Calculated properties

With AM05+SOC, we obtain for HfZrB4 in Pmmm (1 + 1 superlattice) a density of states within about 0.4 eV of the Fermi level of 0.099 states/eV per atom.
With DFT-r2SCAN, we obtain for orthorhombic SbGaO3 in Pcca an electron effective mass of 0.37 electron masses.
With HISS, we obtain for rhombohedral Ba2BiNbO6 in R-3 (-1% biaxial strain in the (0001) plane) a theoretical band gap of 3.62 eV. Measurements on Ba2BiNbO6 (double perovskite, R-3) find a band gap of 2.8 eV (film, 300 K, UV-vis-NIR absorption).
With DFT-PBEsol, we obtain for hexagonal MgCu5 in P-62m a lowest optical phonon at the zone centre (negative if imaginary) of 122.8 cm⁻¹, a resistivity from phonons at 300 K (in the basal plane) of 4.104 μΩ cm, a resistivity from phonons at 300 K (along c) of 2.848 μΩ cm, an electron-phonon coupling constant λ of 0.199 and an electrons' mean free path at 300 K of 23.08 nm.
Calculations on hexagonal CaRh3GaGe in P-6m2 with DFT-PBEsol yield a bulk modulus of 148 GPa.
With DFT-r2SCAN, we obtain for rhombohedral BaSnF6 in R-3m a volume of 15.1 Å³ per atom.
With DFT-HSE06, we obtain for rhombohedral HfCu3SeS3 in R3m a density of states within about 0.4 eV of the Fermi level of 0.624 states/eV per atom and an energy of mixing from HfCu3S4 and HfCu3Se4 in the P-43m structure of -4.750 meV/atom.
Calculations on cubic Ta in Pm-3n with DFT-PBEsol yield a phonon-limited resistivity at 300 K of 82.3 μΩ cm. When Ta (bcc, Im-3m) is measured, the resistivity is 12.5 μΩ cm (298 K).
Calculations on tetragonal Ti2HfGa5 in I4mm with DFT-r2SCAN yield a formation energy of -0.38 eV per atom.
Calculations on tetragonal Mg3BN3 in P4/mmm (+1.5% biaxial strain in the (001) plane) with DFT-r2SCAN yield an energy relative to the unstrained cell of 4.130 meV/atom and a mean in-plane stress, positive in tension of 4.008 GPa.
With DFT-HSE06, we obtain for Zr4PtAg in P4/mmm (remark: without LO-TO splitting) a highest zone-center phonon of 240 cm⁻¹.
With DFT-PBEsol, we obtain for Li2MgSnSe4 in P2/m a volume of 20.4 Å³ per atom.